Calculated properties

compound  space group  case  method  remark  result  expt.
MgS2  #58  -  r2SCAN+D3(BJ)-ATM  -  theoretical band gap 2.31 eV  -
Pb2HfZrO6  #1  under 6 GPa pressure  DFT-r2SCAN  -  volume 13.8 Å³ per atom  -
tantala  #12  biaxially strained by -2% in the (100) plane  DFT-r2SCAN  -  volume 17.0 Å³ per atom  unstrained Ta2O5 (Pmmm): volume = 12.73 Å³/atom (diffraction)
copper(II) oxide  #131  under uniaxial strain of -2.4% in the [100] direction  DFT (LDA)  -  lowest optical phonon at the zone centre (negative if imaginary) 177.1 cm⁻¹  -
LaPdZnPb2  #119  -  r2SCAN+SOC  -  density of states within about 0.2 eV of the Fermi level 0.291 states/eV per atom  -
Mn2InSn  #123  -  PET-OMat-S (machine-learned potential)  not the ground state  formation energy 0.21 eV per atom  -
MgIn2SnS4  #121  -  DFT-r2SCAN  -  mean electron effective mass 0.29 electron masses  -
indium(III) oxide  #12  under uniaxial strain of -3% in the [100] direction  DFT-PBEsol  -  volume 12.2 Å³ per atom  unstrained In2O3 (R-3c): volume = 12.61 Å³/atom (diffraction)